First-principles data

InB$_2$P$_2$As (P3m1) by DFT-PBEsol → second-order elastic constant C$_{33}$ 241.5 GPa, second-order elastic constant C$_{44}$ 28.34 GPa, ν (Hill average) 0.305, Vickers hardness (empirical model) 6.360 GPa, longitudinal sound velocity v$_l$ (polycrystalline) 5.650 km s⁻¹, transverse sound velocity v$_t$ of the polycrystalline aggregate 2.992 km s⁻¹
MgAl$_2$O$_4$ (Cmcm), niobium dopant on a magnesium site, 1 in 10 by MACE-MPA-0 (machine-learned potential) (remark: doubtful) → ΔE$_{sub}$ 4.2 eV
Na2Ti6O13 (P-1), Sb substituting for Ti (site 2 of 3), 1 in 12 by GFN1-xTB (tight binding) → calculated maximum bandgap in the neighbourhood of the Fermi energy 1.331 eV, calculated E$_{gap}$ (HOMO-LUMO) 0.000 eV [observed: undoped Na2Ti6O13 (C2/m): band gap = 3.5 eV (powder)]
KAlS$_2$ (C2/c) by DFT-PBEsol → E$_f$ -1.3 eV/atom
Mg$_2$Ga$_{10}$B$_3$N$_3$P$_{12}$ (P1), close pair by DFT-r2SCAN (remark: doubtful) → cell spin magnetic moment 0.284 Bohr magnetons, largest single-site spin moment (m$_{max}$) 0.058 Bohr magnetons
Ca4Zn3In (I4/mmm), (100) surface, 5.2 Å film by DFT-PBEsol → electron work function 3.0 eV
monoclinic NiWO$_4$, antimony dopant on a tungsten site, 25% Sb by DFT-HSE06 (remark: not the ground state) → calculated maximum bandgap in the neighbourhood of the Fermi energy 1.497 eV, calculated E$_{gap}$ (HOMO-LUMO) 0.811 eV, cell spin magnetic moment 7 Bohr magnetons, largest single-site spin moment (m$_{max}$) 1.725 Bohr magnetons [observed: undoped NiWO4 (monoclinic wolframite, P2/c): band gap = 3.0 eV (powder, 300 K, optical absorption)]
MgTiPt$_6$ (P4/mmm), neutral magnesium vacancy, 32-atom cell by DFT-HSE06 → DOS within ~0.4 eV of E$_F$ 0.548 states/eV per atom
FeBi2 (I4/mcm), (101) surface, 8.7 Å film by PET-OMat-S (machine-learned potential) → E$_{surf}$ 0.3 J m-2
In$_5$N$_2$As$_2$Sb (Cm) by DFT-PBEsol → a-axis lattice constant 13.33 Å, lattice parameter b 3.980 Å, c-axis length 10.01 Å
Ti$_6$MoW$_3$Rh$_2$ (I4mm) by SG4 → E$_f$ -0.3 eV/atom
B2 VRu (Pm$\bar{3}$m), manganese dopant on a vanadium site, 6.25% Mn by r2SCAN+rVV10 → spin polarization near the Fermi level 54.43 %, cell spin magnetic moment 14.92 Bohr magnetons, largest single-site spin moment (m$_{max}$) 3.856 Bohr magnetons
Au$_2$Zn$_3$Sn$_2$ (P6$_3$/mmc), neutral gold antisite on the zinc site (11-fold site), 42-atom cell, from the pure elements by SevenNet-l3i5 (machine-learned potential) → defect formation energy -0.3 eV
ZrTiPt$_2$Si$_2$ (R3m), neutral platinum vacancy (next to 4 Si, 3 Ti and 1 Zr), 24-atom cell by DFT-r2SCAN → average outward displacement of the defect's nearest neighbors -0.115 Å, maximum displacement of a host atom from its unrelaxed position 0.290 Å
La$_3$Cu$_2$Sn$_2$ (Immm), (100) surface plane, 10.9 Å film by r2SCAN+D3(BJ)-ATM → net magnetic moment μ 0.2 μ_B/atom
HfCrSi (Pnma), (010) surface plane, 6.8 Å film by DFT-PBEsol → DOS within ~0.2 eV of E$_F$ 0.708 states/eV per atom
tetragonal Cu$_2$CdGeSe$_4$, (100) surface plane, 8.6 Å film by DFT-PBEsol → E$_{vac}$ − E$_{CBM}$ 4.8 eV
Sn$_2$Ge$_3$ (C2/m), indium dopant on a germanium site (site 2 of 3), 1 in 18 by DFT-r2SCAN → DOS within ~0.4 eV of E$_F$ 0.141 states/eV per atom
YSc$_3$Al$_2$N$_6$ (C2/m) by HISS → calculated maximum bandgap in the neighbourhood of the Fermi energy 2.015 eV, calculated E$_{gap}$ (HOMO-LUMO) 2.015 eV
Ti$_3$SiGe$_2$ (P6$_3$/mmc), niobium dopant on a titanium site (next to 6 Ge), 1 in 18 by DFT-r2SCAN → ΔE$_{sub}$ 0.6 eV
CsLa$_2$CuSe$_4$ (Cmcm), neutral lanthanum self-interstitial, 32-atom cell by r2SCAN+D3(BJ)-ATM (remark: doubtful: the moment doesn't fit the electron count, so bands are partly filled on this k-mesh) → cell spin magnetic moment 2.111 Bohr magnetons, largest single-site spin moment (m$_{max}$) 0.466 Bohr magnetons
CdHg3ZnS5 (Cm), neutral Hg interstitial, 30-atom cell, from the pure elements by PET-OMat-S+D3(BJ) (machine-learned potential) → defect formation energy 1.5 eV
Hf$_2$CSe (R3m), tin dopant on a hafnium site (site 1 of 2), 1 in 14 by DFT-PBEsol → DOS within ~0.4 eV of E$_F$ 0.216 states/eV per atom
CeCoGe (P4/nmm), (100) surface plane, 4.1 Å film by DFT-r2SCAN (remark: doubtful: it includes the strain energy of another functional's geometry) → E$_{surf}$ 1.2 J m-2